NaNiF3 (Pnma): calculated and measured properties

Curie-Weiss temperature
- calculated, r²SCAN+U fit to orders: -155 K
- calculated, r²SCAN+U: -155 K
- lab: -280 K (orthorhombic)

Néel temperature
- calculated, r²SCAN linear response, Monte Carlo: 171 K
- calculated, r²SCAN+U: 109 K
- calculated, r²SCAN+U fit to orders, Monte Carlo: 109 K
- lab: 156 K (orthorhombic distorted perovskite)

Volume
- calculated, PBE: 11.82 Å³/atom
- calculated, r²SCAN+rVV10: 11.04 Å³/atom
- calculated, PBE+U: 11.77 Å³/atom
- calculated, r2SCAN: 11.21 Å³/atom
- calculated, r²SCAN+U: 11.29 Å³/atom
- lab: 11.42 Å³/atom (diffraction)
- lab: 11.42 Å³/atom (293 K, diffraction)